compound	symmetry	functional	volume [Å³/atom]	lab value
trigonal MgAlZr6N8	P3m1	PBEsol	12	-
orthorhombic CaC	Cmcm	r²SCAN	22	-
chalcopyrite CuAlTe2	-	r²SCAN	27	-
monoclinic Ba3CdCo2O6	C2	r2SCAN+U	18	-
Mn4Si7	P-4c2	r²SCAN	12	volume = 12.16 Å³/atom (diffraction)
tetragonal ScMgAl2	P4/mmm	r²SCAN	19	-
tetragonal ScNb3Tc2Ru2H	P4/mmm	r²SCAN	15	-
InNbO3	R3m	r²SCAN	14	-
cubic ScH3	Fm-3m	r²SCAN	7	-
orthorhombic Sn3Te2Se	Pnma	r2SCAN+rVV10	31	-
Nb2Ru6B	Fm-3m	r²SCAN	14	-
3R-NbS2	-	rev-vdW-DF2	19	-
monoclinic NaCu3Hf2O6	C2/m	r²SCAN	14	-
rhombohedral Mg3Bi4	R-3m	optB86b-vdW	34	-
monoclinic Ag2ZnSiO4	P21/c	r²SCAN	13	Ag2ZnSiO4 (Pc): volume = 12.98 Å³/atom (diffraction)
Na4LiAgAl2F12	R3	r²SCAN	11	-
1T-PdS2	P-3m1	optB86b-vdW	17	PdS2 (Pbca): volume = 18.99 Å³/atom (diffraction)
monoclinic NaTlSb4	C2	r2SCAN+rVV10	32	-
rhombohedral AlSi7C7N	R3m	HSE06	10	-
monoclinic HgBe4TeSe3	Cm	r²SCAN	20	-
orthorhombic Ga4Se3	Pnnm	vdW-DF-cx	22	-
orthorhombic NiTeSe	Pnma	PBEsol	19	-
K4Al4Sn19	I-43m	r2SCAN+rVV10	31	-
tetragonal ZrAsTe	P4/nmm	optB86b-vdW	23	-